Calculated properties

When In2Ga3P5 in R3m (-2.25% biaxial strain in the (0001) plane) is calculated with PET-OMat-S (machine-learned potential), the ΔE vs. the undeformed cell is 11.09 meV per atom and the average in-plane stress (tensile positive) is -3.568 GPa. We ran GFN1-xTB (tight binding) on Ge2SiC in P-4m2, #115 (-1% biaxial strain in the (100) plane) and found that its volume is 17.8 A^3/atom. When Ge2SbInTe5 in P3m1, #156 (P3m1 order with 10% unlike pairs) is calculated with r2SCAN+rVV10, the volume is 29.2 A^3/atom. We ran PET-MAD-S 1.6 (machine-learned potential) on wurtzite SiGe in P63mc, #186 (-1.5% uniaxial strain along [1-100]) (remark: without LO-TO splitting) and found that its highest Γ-point phonon frequency is 416 cm⁻¹. In experiments on Si0.5Ge0.5 (diamond-type random alloy, Fd-3m), the highest zone-centre phonon is 490 cm⁻¹ (film, 300 K, Raman scattering). We ran PBE+D3(BJ) on Ga2AsSb in P3m1, #156 (+3% biaxial strain in the (0001) plane) and found that its volume is 27.1 A^3/atom. We ran HSEsol on cadmium tin phosphide in I-42d, #122 (on the lattice of ZnSnP2) and found that its calculated minimum direct band gap is 1.752 eV. Measurements on CdSnP2 (chalcopyrite, I-42d) find a band gap of 1.16 eV (300 K, direct, undoped). We ran GGA-PBEsol on cubic cadmium sulfide in F-43m, #216 (-1.5% biaxial strain in the (110) plane) (remark: doubtful) and found that its static dielectric constant κ is 9.7. Experimentally, unstrained CdS (P63mc) has a static permittivity of 9.4 (low frequency). When yttrium niobate in Cmmm, #65 (at 5 GPa) is calculated with PBE0@PBE, the calculated band gap is 5.02 eV. Measurements on YNbO4 (monoclinic fergusonite, C2/c) at ambient pressure find a band gap of 4.56 eV (powder, 300 K, diffuse reflectance). When Li3LuV4O12 in P1, #1 is calculated with PBE+U, the calculated lowest unoccupied minus highest occupied band energy on the Brillouin-zone sampling grid (can exceed the band gap, 0 if smaller than 0.1 eV) is 1.09 eV. We ran GGA-PBEsol on GeSi3C3Sn in Cm, #8 and found that its volume is 14.0 A^3/atom. When TiBiFe2O6 in R3 (-2.25% uniaxial strain along [11-20]) is calculated with PET-OMat-S (machine-learned potential), the volume is 12.1 A^3/atom. When WTiGe2 in Pmm2 (-2.25% uniaxial strain along [001]) is calculated with r²SCAN, the volume is 15.5 A^3/atom.